Computed values

## cubic Co3Mn (space group Pm-3m)
optB86b-vdW results
remark: doubtful: it includes the strain energy of another functional's geometry
ΔHf: 0.08 eV/atom

## monoclinic CGeSi2 (space group Cm)
PBEsol results
ΔHf: 0.28 eV/atom

## trigonal SnO2 (stannic oxide) (space group P3121)
PBE results
ΔHf: -1.33 eV/atom
experimental value: SnO2 (tetragonal, P42/mnm): formation enthalpy = -580.7 kJ/mol (298 K)

## monoclinic MgO6SnZn4 (space group Cm)
PBE results
ΔHf: -1.52 eV/atom

## CsScW2O8 (space group P-3m1)
r2SCAN results
ΔHf: -2.71 eV/atom

## monoclinic Ca5Sr (space group C2/m)
PBE results
ΔHf: 0.01 eV/atom

## monoclinic CGeSi9Sn (space group Cm)
r2SCAN results
ΔHf: 0.23 eV/atom

## orthorhombic ordered Sn0.5Si0.5O2 (space group C2221)
PBE results
ΔHf: -2.03 eV/atom

## chalcostibite copper antimony disulfide
r2SCAN results
ΔHf: -0.34 eV/atom
experimental value: formation enthalpy = -126.9 kJ/mol (powder, 298 K, EMF with a Cu+ solid electrolyte)

## orthorhombic Ag3AuCs4O4 (space group Fmm2)
PBEsol results
ΔHf: -0.81 eV/atom

## rocksalt scandium mononitride
r2SCAN results
remark: doubtful: it includes the strain energy of another functional's geometry
ΔHf: -2.19 eV/atom
experimental value: formation enthalpy = -68 kcal/mol, or -1.47 eV/atom (298 K)

## In5P2As3 (space group R3m)
LDA results
remark: doubtful: it includes the strain energy of another functional's geometry
ΔHf: -0.21 eV/atom

## Cd4SnSiO8 (space group F-43m)
PW91 results
remark: doubtful: it includes the strain energy of another functional's geometry
ΔHf: -1.44 eV/atom

## Ga6AlIn5As3Sb9 (space group Cm)
r2SCAN results
ΔHf: -0.27 eV/atom

## NbPtS4Se2Sn, two-dimensional (2D) nanosheet
PBEsol results
ΔHf: -0.52 eV/atom

## monoclinic SSb2SeTe (space group P21/m)
SevenNet-0 (machine-learned potential) results
ΔHf: -0.22 eV/atom

## FeCoPt2 (space group Pmmm)
BLYP results
remark: doubtful: it includes the strain energy of another functional's geometry
ΔHf: -0.09 eV/atom

## hexagonal In3MgNa8Pb4 (space group P-6m2)
PET-OMAD-S (machine-learned potential) results
ΔHf: -0.12 eV/atom

## monoclinic ordered Sn0.75Ge0.25Se2 (space group P2/m), two-dimensional (2D) nanosheet, 1-layer slab
r2SCAN+D3(BJ) results
ΔHf: -0.29 eV/atom

## zincblende boron phosphide (space group F-43m)
SCAN results
remark: doubtful: it includes the strain energy of another functional's geometry
ΔHf: -0.51 eV/atom
experimental value: formation enthalpy = -29 kcal/mol (cubic, 295 K, from violet phosphorus)

## orthorhombic MoTaTiW (space group Cmm2)
LDA results
ΔHf: -0.08 eV/atom

## monoclinic B4CoFe2Ni (space group Pm)
SevenNet-l3i5 (machine-learned potential) results
ΔHf: -0.36 eV/atom

## ZnInAlO4 (space group Imma)
r2SCAN results
ΔHf: -2.25 eV/atom

## Hf3CoNiSi3 (space group Cmc21)
r2SCAN results
ΔHf: -0.86 eV/atom